{"formula": "WTaSe4", "case": "neutral vacant Se site (Va_Se) (next to 1 Ta and 2 W) in a sheet, 36-atom cell, from the pure elements", "xc": "SevenNet-l3i5 (machine-learned potential)", "formation energy E_f [eV]": 2.04}
{"formula": "GaAlAg2As2I2", "sg": "C2, monoclinic", "xc": "HSE06@PBE", "calculated smallest direct gap [eV]": 1.382}
{"formula": "CuZrSi2(100)", "sg": "P4/nmm, tetragonal", "case": "3.7 Å film", "xc": "r²SCAN", "remark": "doubtful: it includes the strain energy of another functional's geometry", "γ_surf [J/m2]": 1.76}
{"formula": "HfZrSeS5", "sg": "Pm", "case": "sheet, 2 layers", "xc": "HSE06@PBE", "remark": "doubtful: the step to a band edge, which was taken from another method's bands, may not hold here", "calculated E_g [eV]": 1.75}
{"formula": "AlGa3N2P2", "sg": "Cmm2, orthorhombic", "case": "Zn replacing Ga (Zn_Ga) (site 2 of 2), 16.7% Zn", "xc": "GGA-PBEsol", "remark": "doubtful", "M_tot per cell [μ_B]": 0.293, "largest local spin magnetic moment μ_spin [μ_B]": 0.060}
{"formula": "galena (PbS)", "sg": "Fm-3m", "xc": "GGA-PBEsol", "average volume per atom [Å³/atom]": 25.7, "measured": "volume = 25.91 Å³/atom (150 K, diffraction)"}
{"formula": "SnPbCs2Br2Cl4", "sg": "I4/mmm, tetragonal", "xc": "r²SCAN", "remark": "doubtful: the cell and its end members may not have kept one structure", "Cs2PbSnBr6–Cs2PbSnCl6 mixing energy (Fm-3m endmembers as reference) [meV/atom]": 2.168}
{"formula": "Ta2LuYO8", "sg": "P2, monoclinic", "xc": "GGA-PBE", "density [g/cm3]": 8.342, "average nearest-neighbor distance ⟨d_NN⟩ [angstrom]": 1.984, "length of lattice vector a [angstrom]": 5.113, "b lattice parameter [angstrom]": 5.573, "unit cell dimension c [angstrom]": 5.294, "conventional-cell β [degrees]": 95.87}
{"formula": "alpha-PbO", "sg": "P4/nmm", "case": "sheet, 1 layer", "xc": "r²SCAN", "remark": "doubtful: it includes the strain energy of another functional's geometry", "E_f [eV/atom]": -1.30}
{"formula": "In2GaSb3", "sg": "Imm2", "case": "(010) surface, 6.8 Å film", "xc": "r²SCAN", "γ_surf [J/m2]": 0.51}
{"formula": "Zn2C", "sg": "P42/mnm", "xc": "r2SCAN+D4", "remark": "doubtful: it includes the strain energy of another functional's geometry", "E_f [eV/atom]": 0.54}
{"formula": "ordered Hf0.5Zr0.5C(10-10)", "sg": "R-3m, rhombohedral", "case": "5.7 Å film", "xc": "GGA-PBEsol", "vacuum work function [eV]": 3.99}
{"formula": "La4Ti5Te3O24", "sg": "P1", "case": "neutral Ti vacancy (site 1 of 5), 36-atom cell, from the pure elements", "xc": "GGA-PBE", "formation energy E_f [eV]": 11.14}
{"formula": "ordered Mg0.5Cd0.5S", "sg": "P3m1, trigonal", "case": "neutral Cd-on-Mg antisite (Cd_Mg), 36-atom cell, from the pure elements", "xc": "LDA", "remark": "doubtful: it includes the strain energy of another functional's geometry", "formation energy E_f [eV]": 1.51}
{"formula": "SnHf2SiO8", "sg": "I-4m2, tetragonal", "xc": "GGA-PBEsol", "density [g/cm3]": 7.390, "average nearest-neighbor distance ⟨d_NN⟩ [angstrom]": 1.839, "length of lattice vector a [angstrom]": 6.681, "unit cell dimension c [angstrom]": 6.361, "mean separation ⟨d⟩ between silicon and its 4 closest neighbors [angstrom]": 1.653, "mean separation ⟨d⟩ between tin and its 4 closest neighbors [angstrom]": 1.915}
{"formula": "PtTiSi", "sg": "F-43m, cubic", "case": "Mn replacing Ti (Mn_Ti), 12.5% Mn", "xc": "GGA-PBE", "length of lattice vector a [angstrom]": 5.894, "average distance from the dopant site to its 4 nearest neighbors [angstrom]": 2.554, "relative variation of the volume per atom [%]": -0.172}
{"formula": "9R-ZnS(11-20)", "sg": "R3m, rhombohedral", "case": "3.7 Å film", "xc": "LDA", "ionization potential (IP) [eV]": 6.37, "measured": "ZnS (phase not stated): ionisation energy = 7.5 eV (photothreshold)"}
{"formula": "ordered Zr0.5Ti0.5O2", "sg": "Pmma, orthorhombic", "xc": "r2SCAN+D3(BJ)", "average volume per atom [Å³/atom]": 12.8}
{"formula": "SnGe3Si2N8", "sg": "Pm, monoclinic", "case": "neutral vacant N site (Va_N) (site 1 of 8), 28-atom cell", "xc": "LAK", "M_tot per cell [μ_B]": 1, "largest local spin magnetic moment μ_spin [μ_B]": 0.205}
{"formula": "monoclinic HfO2", "sg": "P21/c", "case": "(010) surface, 7.8 Å film", "xc": "GGA-PBE", "conduction band minimum below the vacuum level [eV]": 1.91, "measured": "HfO2 (phase not stated): electron affinity = 2.5 eV"}
{"formula": "VCl3", "sg": "R-3", "case": "sheet, 1 layer", "xc": "revPBE", "density of states within about 0.2 eV of the Fermi energy [states/eV per atom]": 0.994, "degree of spin polarisation around E_F [%]": 100, "largest local spin magnetic moment μ_spin [μ_B]": 1.820}
{"formula": "BN", "case": "2D form", "xc": "RPBE", "ionization potential (IP) [eV]": 5.62}
{"formula": "AlYO3(11-20)", "sg": "R-3c, rhombohedral", "case": "5.3 Å film", "xc": "r²SCAN", "average nearest-neighbor distance ⟨d_NN⟩ [angstrom]": 1.911, "slab thickness d between the centres of the outermost atoms [angstrom]": 4.465, "separation of the closest pair of atoms [angstrom]": 1.803}
{"formula": "GaAlP2", "sg": "P3m1", "case": "(11-20) surface, 7.8 Å film", "xc": "SevenNet-0 (machine-learned potential)", "γ_surf [J/m2]": 0.71}